Measurements on NO2F (solid) find a density of 1.92 g/cm³. r2SCAN+rVV10 gives NO2F (P-1, triclinic) a density of 2.11 g/cm3 and an atomisation energy per atom of 3.35 eV/atom.
hybrid DFT (HSE06) predicts that Pd2P2O7 (C2/c, monoclinic) has a computed smallest direct gap of 2.96 eV and a computed E_gap with SO coupling of 2.85 eV.
r2SCAN+rVV10 gives the gallium tin selenide Ga2SnSe3 (R3m, rhombohedral) a density of 5.08 g/cm3, an E_hull (compound itself excluded from the hull) of 43 meV/atom and an atomisation energy per atom of 3.51 eV/atom.
DFT (r2SCAN) predicts that Ti2W3Re2Os intermetallic (R-3m, rhombohedral) has a density of 16.52 g/cm3, an E_hull (compound itself excluded from the hull) of 59 meV/atom, an atomisation energy per atom of 7.36 eV/atom and a DOS(EF) of 0.33 per eV per atom.
DFT (r2SCAN) predicts that BeGeS2Cl2 (I41/a, tetragonal) (temperature: 300) has a κL,c(300 K) from DFT (r2SCAN) + phonon BTE of 0.84 W/(m K).
r2SCAN, for one domain at 0 K gives the aluminum nitride AlN (I-43d, cubic) a magnitude of the longitudinal piezoelectric coefficient d33 along c of 0.0 pC/N.
DFT (r2SCAN) gives the ruthenium niobium oxide RuNbO5 (P-1, triclinic) a maximum atomic magnetic moment μ_max of 1.28 Bohr magnetons, a volume magnetization μ0M of 0.00 T and an energy by which FM order is favored over the best competing order of -113 meV per magnetic atom.
r2SCAN+U predicts that the tantalum vanadium oxide TaVO5 (P4/n, tetragonal) has a static εr of 23.
Meep, on r2SCAN+U with the gap of HSE06 gives T′-phase La2CuO4 an extinction ratio of the wire-grid polariser at a wavelength of 365 nm of 7.5 dB and a transmission of the wire grid at 365 nm of 80 %.
DFT (r2SCAN) gives Mg5Al6O14 (P-1) an electronic dielectric permittivity εel (r2SCAN meta-GGA) of 2.94.
hybrid DFT (HSE06) gives KAgSe2 (P4/mbm) a computed smallest direct gap of 1.46 eV.
In experiments on WC (WC type, P-6m2), the bulk modulus is 384 GPa. DFT-PBEsol predicts that cubic WC has an incompressibility of 392 GPa.
r2SCAN+rVV10 predicts that the (10-10) surface of Mg3Si2O5(OH)4 (P31m) has an E_surf of 1.8 J/m^2.
hybrid DFT (HSE06) predicts that LaAcTc2O10 (P-4m2) has a computed band gap of 2.9 eV.
B3LYP predicts that LiAl(CN2)2 (I-42d) has a computed band gap of 6.1 eV.
linear response in r2SCAN gives the palladium vanadium sulfide PdV2S6 (C2/m, monoclinic) (spin-orbit: if heavy) a λ of 0.19.
r2SCAN+rVV10, from the optical spectrum gives GaHf3N2 (P63/mmc) a conduction-electron plasma energy of 3.20 eV.
DFT (r2SCAN) predicts that the tungsten oxide WO3 (R3c, rhombohedral) (remark: without LO-TO splitting) has a highest Γ-point phonon frequency of 1072 cm^-1.
r2SCAN+rVV10 predicts that the (40-1) surface of Cd2In6Sn2AsP9 (C2) has an E_surf of 0.9 J/m^2.
DFT (r2SCAN) gives Ag2CdGeS4 (I-42m, tetragonal) a shear modulus G of 16 GPa and a Young modulus of 45 GPa.
DFT (r2SCAN) gives ordered Ga0.25Al0.75As (P3m1, trigonal) a shear modulus G of 44 GPa and a Young modulus of 111 GPa.
Experimentally, CdSe (wurtzite, P63mc) has a bulk modulus of 53 GPa. DFT (r2SCAN) predicts that zinc-blende CdSe (F-43m, cubic) has an incompressibility of 51 GPa.
DFT (r2SCAN) predicts that Rb4TeO5 (P-1, triclinic) has an average volume per atom of 19 Å³ per atom.
r2SCAN's bands fitted to HSE06's (with spin-orbit coupling) predicts that the mercury sulfide HgS (Pnma, orthorhombic) (temperature: 600, bands: hse06, carriers: electrons, doping: 19) has an Eg of the adopted band structure in HSE06 with spin-orbit interaction of 2.62 eV.